DFT results

r²SCAN run on C40 TaSi2 finished: density of states within about 0.2 eV of the Fermi energy = 0.328 states/eV per atom, polycrystalline shear modulus in the Voigt-Reuss-Hill approximation = 156.1 GPa, Young's modulus E in the Hill approximation = 370.1 GPa, C11 = 382.3 GPa, C12 = 75.71 GPa, C13 = 93.21 GPa [experimental value: shear modulus 151 GPa (295 K, resonant ultrasound spectroscopy), Young's modulus 357 GPa, C11 375.3 GPa (resonant ultrasound spectroscopy), C12 78.4 GPa (resonant ultrasound spectroscopy), C13 90.1 GPa (resonant ultrasound spectroscopy)]
r²SCAN run on PtLaGe2 [Cmcm], uniaxially strained by +2.4% along [010] finished: density of states within about 0.2 eV of the Fermi energy = 0.338 states/eV per atom, total energy per atom referenced to zero strain = 4.166 meV atom⁻¹, σ (uniaxial, tension positive) = 2.585 GPa